Task: estimate the DFT-PBEsol result for B11 ZrAg (space group P4/nmm).
Answer: resistivity from phonons at 300 K (in the basal plane) 14.11 μΩ cm, resistivity from phonons at 300 K (along c) 15.89 μΩ cm, electron-phonon coupling constant λ 0.269 and electrons' mean free path at 300 K 9.205 nm

Q: What does DFT-PBEsol give for MoW2 (space group P-3m1) (on the lattice of TiW2)?
A: The resistivity from phonons at 300 K (in the basal plane) is 5.383 μΩ cm, the resistivity from phonons at 300 K (along c) is 5.281 μΩ cm, the electron-phonon coupling constant λ is 0.325 and the electrons' mean free path at 300 K is 15.23 nm.

Q: What does DFT-PBEsol give for Sn2Co (space group I4/mcm)?
A: The resistivity from phonons at 300 K (in the basal plane) is 11.03 μΩ cm, the resistivity from phonons at 300 K (along c) is 23.62 μΩ cm, the electron-phonon coupling constant λ is 0.244 and the electrons' mean free path at 300 K is 11.33 nm.

Q: What does DFT-PBEsol give for CaGaN (space group P4/nmm)?
A: The resistivity from phonons at 300 K (in the basal plane) is 9.378 μΩ cm, the resistivity from phonons at 300 K (along c) is 61.12 μΩ cm, the electron-phonon coupling constant λ is 0.259 and the electrons' mean free path at 300 K is 18.62 nm.

Q: What does DFT-r2SCAN give for NbAl (space group I41/amd)?
A: The resistivity from phonons at 300 K (in the basal plane) is 31.64 μΩ cm, the resistivity from phonons at 300 K (along c) is 14.49 μΩ cm, the electron-phonon coupling constant λ is 0.398 and the electrons' mean free path at 300 K is 6.028 nm.

Q: What does DFT-PBEsol give for D022-TiGa3 (space group I4/mmm) (+0.5% biaxial strain in the (001) plane)?
A: The resistivity from phonons at 300 K (in the basal plane) is 12.01 μΩ cm, the resistivity from phonons at 300 K (along c) is 13.11 μΩ cm, the electron-phonon coupling constant λ is 0.218 and the electrons' mean free path at 300 K is 12.19 nm.

Task: estimate the DFT-r2SCAN result for hexagonal close-packed Lu (+2% uniaxial strain along [0001], other dimensions held).
Answer: resistivity from phonons at 300 K (in the basal plane) 84.66 μΩ cm, resistivity from phonons at 300 K (along c) 36.70 μΩ cm, electron-phonon coupling constant λ 0.704 and electrons' mean free path at 300 K 2.085 nm
Experiment gives unstrained Lu (P63/mmc) a resistivity of 76.6 μΩ cm (in the basal plane, 295 K, handbook value), a resistivity of 34 μΩ cm (single crystal, along c, 298 K) and an electron–phonon coupling constant of 0.31.

Task: estimate the DFT-PBEsol result for Nb2CGa MAX phase.
Answer: resistivity from phonons at 300 K (in the basal plane) 16.87 μΩ cm, resistivity from phonons at 300 K (along c) 42.05 μΩ cm, electron-phonon coupling constant λ 0.381 and electrons' mean free path at 300 K 6.761 nm

Task: estimate the DFT-r2SCAN result for LaAl4 (space group I4/mmm) (on the lattice of SrAl4).
Answer: resistivity from phonons at 300 K (in the basal plane) 33.26 μΩ cm, resistivity from phonons at 300 K (along c) 27.82 μΩ cm, electron-phonon coupling constant λ 0.640 and electrons' mean free path at 300 K 5.386 nm

Task: estimate the DFT-r2SCAN result for TaMo3 (space group P4/mmm).
Answer: resistivity from phonons at 300 K (in the basal plane) 4.569 μΩ cm, resistivity from phonons at 300 K (along c) 4.512 μΩ cm, electron-phonon coupling constant λ 0.249 and electrons' mean free path at 300 K 18.98 nm

Task: estimate the DFT-PBEsol result for TiCd (space group P4/nmm) (+1% biaxial strain in the (001) plane).
Answer: resistivity from phonons at 300 K (in the basal plane) 21.93 μΩ cm, resistivity from phonons at 300 K (along c) 26.85 μΩ cm, electron-phonon coupling constant λ 0.370 and electrons' mean free path at 300 K 8.833 nm

Task: estimate the DFT-PBEsol result for Pt2Al3 (space group P-3m1) (at 5 GPa).
Answer: resistivity from phonons at 300 K (in the basal plane) 4.878 μΩ cm, resistivity from phonons at 300 K (along c) 8.573 μΩ cm, electron-phonon coupling constant λ 0.160 and electrons' mean free path at 300 K 31.51 nm

Task: estimate the DFT-PBEsol result for Ag (space group Fm-3m) (-0.75% biaxial strain in the (001) plane) (remark: doubtful: the k-mesh, or the interpolation on it, may be too coarse).
Answer: resistivity from phonons at 300 K (in the basal plane) 1.621 μΩ cm, resistivity from phonons at 300 K (along c) 1.625 μΩ cm, electron-phonon coupling constant λ 0.121 and electrons' mean free path at 300 K 53.07 nm
Experimentally, unstrained Ag (Fm-3m) has a resistivity of 1.62 μΩ cm (bulk), a resistivity of 1.59 μΩ cm (DC) and an electron–phonon coupling constant of 0.1 (empirical, from tunnelling, Tc and specific heat).

Q: What does DFT-r2SCAN give for TiNbAl2 (space group I4/mmm)?
A: The resistivity from phonons at 300 K (in the basal plane) is 20.79 μΩ cm, the resistivity from phonons at 300 K (along c) is 21.14 μΩ cm, the electron-phonon coupling constant λ is 0.440 and the electrons' mean free path at 300 K is 6.417 nm.

Task: estimate the DFT-PBEsol result for epsilon-TiH2 (at 2.5 GPa).
Answer: resistivity from phonons at 300 K (in the basal plane) 22.32 μΩ cm, resistivity from phonons at 300 K (along c) 20.46 μΩ cm, electron-phonon coupling constant λ 0.239 and electrons' mean free path at 300 K 8.010 nm
Experiment gives TiH2 (Fm-3m) at ambient pressure a resistivity of 71 μΩ cm (polycrystal, 298 K, AC impedance at 10 Hz).

Q: What does DFT-PBEsol give for AlNi (space group R-3m)?
A: The resistivity from phonons at 300 K (in the basal plane) is 7.106 μΩ cm, the resistivity from phonons at 300 K (along c) is 3.574 μΩ cm, the electron-phonon coupling constant λ is 0.192 and the electrons' mean free path at 300 K is 18.52 nm.
In the lab, AlNi (Pm-3m) shows a resistivity of 9.3 μΩ cm (300 K). In the lab, AlNi (cubic, Pm-3m) shows a resistivity of 22 μΩ cm.